According to r2SCAN, TiGeO4 (space group I-4m2) (at 300 K) has a lattice thermal conductivity of 21 W/(m·K), a phonon thermal conductivity of the isotopically pure crystal of 22 W/(m·K), a lattice thermal conductivity κL for 100 nm grains of 12 W/(m·K), a thermal diffusivity α (lattice only) of 8.0 mm²/s, a CV per unit volume of 2.67 MJ/(m³ K) and a heat-capacity-weighted anharmonic phonon linewidth as a percentage of frequency of 1.5.

According to r²SCAN+U, PdCrF6 (space group P-1) (at 600 K) has a lattice thermal conductivity κL in the a direction of 4.5 W/(m·K), a lattice thermal conductivity along the b axis of 3.8 W/(m·K) and a lattice thermal conductivity κl in the c direction of 5.6 W/(m·K).

According to r2SCAN, TaN (space group I41md) (at 300 K) has a lattice thermal conductivity κL in the a direction of 700 W/(m·K), a lattice thermal conductivity along the b axis of 700 W/(m·K) and a lattice thermal conductivity κl in the c direction of 280 W/(m·K). When TaN (P-6m2) is measured, the thermal conductivity is 928 W/(m K) (along c, the total, of which electrons carry little, at room temperature, by time-domain thermoreflectance, on a single crystal). When TaN (phase not stated) is measured, the thermal conductivity is 10 W/(m K).

According to r2SCAN, Fe3VSe4 (space group P-4) (at 600 K) has a lattice thermal conductivity κL in the a direction of 2.5 W/(m·K), a lattice thermal conductivity along the b axis of 2.5 W/(m·K) and a lattice thermal conductivity κl in the c direction of 2.6 W/(m·K).